Computed values

PBE predicts that TaInS₂ (space group P6₃/mmc) has a volumetric mass density of 6.922 g/cm^3, a mean nearest-neighbour distance of 2.588 Å, a lattice parameter along the a axis of 3.336 Å, a cell length c of 17.91 Å and an average nearest-neighbor distance at the 2-coordinate In site of 2.921 Å.
rVV10 gives Ge₂VSbS₅ (space group P3m1) a volumetric mass density of 4.154 g/cm^3, a mean nearest-neighbour distance of 2.615 Å, a lattice parameter along the a axis of 3.812 Å, a cell length c of 15.20 Å and a mean first-shell distance at the S site of 2.666 Å.
PBEsol predicts that Ce₂HfO₆ (space group I4/mmm) has a volumetric mass density of 8.377 g/cm^3, a mean nearest-neighbour distance of 2.263 Å, a lattice parameter along the a axis of 3.719 Å, a cell length c of 15.90 Å and a smallest separation between any hafnium atom and another atom of 2.225 Å.
PBE gives BaPbTi2O6 (space group P4mm) a volumetric mass density of 6.612 g/cm^3, a mean nearest-neighbour distance of 2.048 Å, a lattice parameter along the a axis of 3.935 Å, a cell length c of 8.699 Å and an average nearest-neighbor distance at the 12-coordinate Pb site of 2.872 Å.
PBEsol predicts that cubic LaAlO3 (space group Pm-3m) (+0.5% biaxial strain in the (001) plane) has a volumetric mass density of 6.600 g/cm^3, a mean nearest-neighbour distance of 2.041 Å, a minimum first-shell distance around Al of 1.877 Å, a d_max from Al to its first coordination shell of 1.893 Å and an out-of-plane strain normal to (001) of -0.352 %. Measurements on unstrained LaAlO3 (perovskite, R-3c) find a density of 6.532 g/cm³ (from unit-cell volume).
r2SCAN predicts that InC (space group P6₃mc) has a volumetric mass density of 6.221 g/cm^3, a mean nearest-neighbour distance of 2.201 Å, a lattice parameter along the a axis of 3.581 Å, a cell length c of 6.097 Å and an average nearest-neighbor distance at the 4-coordinate C site of 2.226 Å.
PBEsol gives Li₂YInO₄ (space group I4̄m2) a volumetric mass density of 5.056 g/cm^3, a mean nearest-neighbour distance of 2.195 Å, a lattice parameter along the a axis of 4.398 Å, a cell length c of 9.560 Å and an average nearest-neighbor distance at the 6-coordinate Y site of 2.238 Å.
r2SCAN gives ordered Sb₀.₅As₁.₅Ga (space group P3m1) a volumetric mass density of 5.064 g/cm^3, a mean nearest-neighbour distance of 2.500 Å, a lattice parameter along the a axis of 3.997 Å, a cell length c of 11.52 Å and an average nearest-neighbor distance at the 4-coordinate Sb site of 2.897 Å.
PBEsol predicts that rocksalt scandium(III) nitride has a volumetric mass density of 4.377 g/cm^3, a mean nearest-neighbour distance of 2.236 Å, a lattice parameter along the a axis of 4.473 Å and an average nearest-neighbor distance at the 6-coordinate N site of 2.236 Å. In experiments on it, the density is 4.21 g/cm³ (cubic, theoretical (fully dense) density) and a = 4.505 Å (NaCl type).
PBE predicts that ZrO₂ (zirconium(IV) oxide) (space group Pca2₁) has a volumetric mass density of 5.874 g/cm^3, a mean nearest-neighbour distance of 2.077 Å, a lattice parameter along the a axis of 5.324 Å, a length of lattice vector b of 5.101 Å, a cell length c of 5.130 Å and a smallest separation between any zirconium atom and another atom of 2.047 Å. When it is measured, a = 5.26, b = 5.068, c = 5.077 Å (diffraction, on the paper's own axes). When ZrO2 (monoclinic baddeleyite, P21/c) is measured, the density is 5850 kg/m³ (298 K).
PBEsol predicts that SbGaAs₂ (space group R3m) has a volumetric mass density of 5.088 g/cm^3, a mean nearest-neighbour distance of 2.524 Å, a lattice parameter along the a axis of 3.960 Å, a cell length c of 24.61 Å and an average nearest-neighbor distance at the 4-coordinate Sb site of 2.889 Å.
PBEsol gives Ta₃Nb₄C₇ (space group C2/m) a volumetric mass density of 10.78 g/cm^3, a mean nearest-neighbour distance of 2.215 Å, a lattice parameter along the a axis of 13.71 Å, a length of lattice vector b of 3.145 Å, a cell length c of 7.702 Å and a conventional unit cell angle β of 112.1 deg.